First-principles data

PBE0@PBE gives YAlO3 [R3] a calculated Eg^dir of 6.601 eV. HSE06 predicts that a sheet of CuGaBr4 (biaxially strained in plane by +4%) has a calculated Eg^dir of 1.861 eV. r2SCAN predicts that LiNbO3-type magnesium metasilicate (+1.2% (0001) biaxial strain) has a calculated Eg^dir of 5.721 eV. In the lab, unstrained MgSiO3 (enstatite, Pbca) shows a band gap of 8.8 eV (300 K, normal-incidence specular reflectance). HSE06@PBE predicts that Ge2As2Te5 [P-3m1] ((0001)-plane biaxial strain: +2.4%, cell clamped out of plane) has a calculated Eg^dir of 0.681 eV. HSE06+D3(BJ) gives Mg5Zn3S4Se4 [Cm] (on the lattice of Cd5Zn3S4Se4) a calculated Eg^dir of 2.790 eV. PBE0 gives LaScO3 [P63/mmc] a calculated Eg^dir of 5.787 eV. Measurements on LaScO3 (Pnma) find a band gap of 6.0 eV (onset of optical conductivity). GW (G0W0@PBE) predicts that sphalerite zinc telluride (-0.5% (001) biaxial strain) has a calculated Eg^dir of 1.965 eV. Measurements on unstrained ZnTe (zincblende, F-43m) find a band gap of 2.28 eV (300 K). HSE06@PBE predicts that ordered LiTa0.5Nb0.5O3 [R-3] (+1% (10-10) biaxial strain) has a calculated Eg^dir of 4.806 eV. HSE06@PBE predicts that ordered Ta0.75Nb0.25NO [Cm] (-3% (100) biaxial strain) has a calculated Eg^dir of 3.634 eV. PBEsol gives ordered In0.5Ga0.5AlS3 [R3] a calculated Eg^dir of 1.777 eV. PBE0@PBE gives ordered Ga0.25Al0.75N [Cc] a calculated Eg^dir of 5.181 eV. In experiments on Ga0.25Al0.75N (alloy, wurtzite, P63mc), the band gap is 5.25 eV (film, 300 K, deep-UV photoluminescence). HSE06@PBE gives K2TeBr3I3 [R3m] a calculated Eg^dir of 2.512 eV.